Q: What does GGA-PBEsol give for tetragonal Ti11MgSi8 (P4/m) (+0.8% biaxial strain in the (001) plane)?
A: The electronic DOS in a window of about ±0.4 eV centered on the Fermi energy is 0.749 states/eV per atom.

Q: What does HSE give for a 2D sheet of GaCuBr4 (+1% biaxial strain in its plane)?
A: The calculated E_gap is 1.80 eV.

Task: estimate the GGA-PBEsol result for hexagonal AlTi6SiC4 (P-6m2) (+2% biaxial strain in the (0001) plane).
Answer: average volume per atom 12.4 Å3/atom

Q: What does GGA-PBEsol give for monoclinic Al8O8TeSe3 (C2/m)?
A: The average volume per atom is 15.3 Å3/atom.

Experimentally, unstrained AlN (P63mc) has a volume of 10.43 Å³/atom (diffraction).
Task: estimate the PBE+D3(BJ) result for 2H-AlN (+2.4% biaxial strain in the (11-20) plane).
Answer: average volume per atom 10.8 Å3/atom

Q: What does GGA-PBEsol give for tetragonal ordered NaMnP0.5As0.5 (P4mm) (spins alternating (100) planes)?
A: The magnetization M is 0.00 μB per atom.

Task: estimate the GFN1-xTB (tight binding) result for trigonal In2Ga2As3Bi (P3m1) (remark: without LO-TO splitting).
Answer: ω_max(Γ) 230 cm-1

Experiment gives Ba2CuO2Cl (R-3m) a volume of 24.99 Å³/atom (diffraction).
Task: estimate the PET-OMat-S (machine-learned potential) result for Ba2CuO2Cl (R-3m).
Answer: average volume per atom 25.9 Å3/atom

Task: estimate the HSE06@PBE result for rhombohedral InNaF4 (R-3m).
Answer: calculated lowest direct band-gap energy E_dir 6.976 eV

Q: What does PBE+D3(BJ) give for tetragonal SnZnO2 (P4mm) (remark: doubtful)?
A: The hole eff. mass (directional harmonic avg.) is 1.089 mₑ.

Q: What does PET-OMat-S (machine-learned potential) give for trigonal NbZrHfN3 (P3m1)?
A: The formation energy is -1.54 eV atom⁻¹.

In the lab, unstrained SiO2 (P3221) shows a highest zone-centre phonon of 1157 cm⁻¹ (1.5 K, infrared reflectivity fit).
Q: What does GGA-PBE give for low quartz (SiO2) (-1.2% biaxial strain in the (0001) plane) (remark: without LO-TO splitting)?
A: The ω_max(Γ) is 1134 cm-1.